Computed values

Experimentally, MnTe2 (Pa-3) has an ordered moment of 5 μB (pyrite, for Mn). When pyrite-type MnTe2 is calculated with LAK, the spin moment at the Mn site is 4.49 μB.
Measurements on Ca3Cr2Si3O12 (Ia-3d) find a shear modulus of 92 GPa (uvarovite, garnet, single crystal, 298 K), a C11 of 304 GPa (uvarovite, garnet, single crystal, 298 K) and a C12 of 91 GPa (uvarovite, garnet, single crystal, 298 K). We ran revPBE on uvarovite garnet Ca3Cr2Si3O12 and found that its isotropic shear modulus is 81.5 GPa, its polycrystalline Young's modulus E is 203 GPa, its polycrystalline Poisson's ratio ν is 0.246, its single-crystal elastic constant C11 is 258 GPa, its single-crystal elastic constant C12 is 71.1 GPa and its single-crystal elastic constant C13 is 71.1 GPa.
When YMg (Pm-3m) is measured, the formation enthalpy is -25.3 kJ/mol, or -0.131 eV per atom (by calorimetry). When B2 YMg in Pm-3m is calculated with r2SCAN, the formation energy from the elements is -0.11 eV atom⁻¹.
In the lab, GdAlO3 (Pnma) shows a shear modulus of 120 GPa (perovskite, isotropic aggregate value). We ran HSE06 on GdAlO3 perovskite in Pnma and found that its isotropic shear modulus is 122 GPa, its polycrystalline Young's modulus E is 306 GPa, its polycrystalline Poisson's ratio ν is 0.248, its single-crystal elastic constant C11 is 301 GPa, its single-crystal elastic constant C12 is 127 GPa and its single-crystal elastic constant C13 is 121 GPa.